DFT results

Q: What does PBE0 give for In₂PAs (No. 115)?
A: The calculated band gap is 1.50 eV.

Task: estimate the DFT-LDA result for Sn₂InAu (No. 99).
Answer: density of states within about 0.2 eV of the Fermi level 0.429 states/eV per atom and mean Fermi velocity 8.971 10⁵ m/s

Q: What does HSE06 hybrid DFT give for Li₂KF₃ (No. 71)?
A: The elastic Debye temperature is 467.4 K.

Q: What does DFT-LDA give for Mo₂LaSi₂C (No. 123) (remark: without LO-TO splitting)?
A: The highest zone-center phonon is 565 cm-1.

Q: What does r2SCAN meta-GGA give for Co₄P₄SeS₃ (No. 146) ((101̄0) biaxial strain, ε = +2.4%) (remark: without LO-TO splitting)?
A: The highest zone-center phonon is 468 cm-1.

Q: What does HSE06 hybrid DFT give for AlScGe (No. 189) (remark: doubtful: it includes the strain energy of another functional's geometry)?
A: The formation energy is -0.57 eV/atom.

Task: estimate the HSE06 hybrid DFT result for PdCaBa (No. 11).
Answer: bulk modulus 18 GPa

Task: estimate the MACE-MPA-0 (machine-learned potential) result for Nb₅TaN₆ (No. 187).
Answer: formation energy -1.10 eV/atom

Q: What does SevenNet-0 (machine-learned potential) give for Rh₂TaB₄ (No. 71) ([001] axis strained uniaxially by +1.5%) (remark: doubtful: it relaxed to a cell whose proportions differ from the given one's by over 8%)?
A: The volume is 9.8 Å³/atom.

Q: What does r2SCAN meta-GGA give for Cu₂AgAsTe₄ (No. 121) ((001) biaxial strain, ε = +0.8%)?
A: The lattice constant a is 6.211 Å, the lattice constant c is 11.68 Å, the density is 6.046 g/cm³, the mean distance to the nearest neighbour is 2.599 Å, the shortest distance from Te to its first shell of neighbours is 2.557 Å and the longest distance from Te to its first shell of neighbours is 2.781 Å.

Q: What does DFT-LDA give for CsYCdCl6 (P312)?
A: The lowest optical phonon at the zone centre (negative if imaginary) is 24.41 cm⁻¹.

Q: What does DFT (PBEsol) give for Al₅In₂Sb₄As₃ (No. 160) (remark: doubtful: the gap is so narrow that the bands may be inverted)?
A: The electron effective mass is 0.04 m_e.

Q: What does rev-vdW-DF2 give for ZrBaAs₂O₈ (No. 12) (remark: doubtful: it includes the strain energy of another functional's geometry)?
A: The formation energy is -2.30 eV/atom.

Task: estimate the r²SCAN+rVV10 result for GeIn₂S₂Te₂ (No. 160).
Answer: density of states within about 0.2 eV of the Fermi level 0.250 states/eV per atom

Q: What does HISS+SOC give for Zn₂Hg₃S₅ (No. 160) (cell parameters taken from Hg₃Zn₂Se₅)?
A: The calculated band gap is 1.14 eV.

Task: estimate the TM result for Au3In2Sn (R32) (remark: doubtful: it relaxed to a cell whose proportions differ from the given one's by over 8%).
Answer: density of states within about 0.2 eV of the Fermi level 0.405 states/eV per atom

Q: What does HISS give for Al₅As₂Sb₃ (No. 160)?
A: The calculated band gap is 1.48 eV.

Q: What does r2SCAN meta-GGA give for BiVBaO₆ (No. 149)?
A: The density is 5.811 g/cm³, the mean distance to the nearest neighbour is 2.003 Å, the lattice constant a is 5.358 Å, the lattice constant c is 5.669 Å and the mean distance from the Bi site to its 6 nearest neighbours is 2.099 Å.

Q: What does HSE06 hybrid DFT give for Pt₂Ta (No. 63) ([100] axis strained uniaxially by -0.75%)?
A: The calculated band gap is 0.00 eV.

Task: estimate the r2SCAN meta-GGA result for Ta4Ge3Sn (Pm).
Answer: lowest optical phonon at the zone centre (negative if imaginary) -77.23 cm⁻¹

Q: What does GFN1-xTB (tight binding) give for B₃N₂As (No. 156) (P = 2 GPa)?
A: The volume is 8.3 Å³/atom.

Q: What does PET-OMAD-S (machine-learned potential) give for Cu3Au-type InPt₃ ((111) biaxial strain, ε = -0.8%)?
A: The volume is 15.8 Å³/atom.
In experiments on unstrained InPt3 (Pm-3m), the volume is 15.86 Å³/atom (diffraction).

Task: estimate the B3LYP result for FeRbF₆ (No. 166).
Answer: elastic constant C44 4.65 GPa, largest spin moment on one atom 2.537 μB, Poisson's ratio (Hill average) 0.308, longitudinal speed of sound in a polycrystal 2.580 km/s, transverse speed of sound in a polycrystal 1.359 km/s and elastic Debye temperature 177.3 K

Task: estimate the PET-OMAD-S (machine-learned potential) result for ZrGeO4 (I41/a) (+1.6% biaxial strain in the (100) plane) (remark: without LO-TO splitting).
Answer: highest zone-center phonon 747 cm-1
Measurements on unstrained ZrGeO4 (I41/a) find a highest zone-centre phonon of 802 cm⁻¹ (powder, Raman spectroscopy).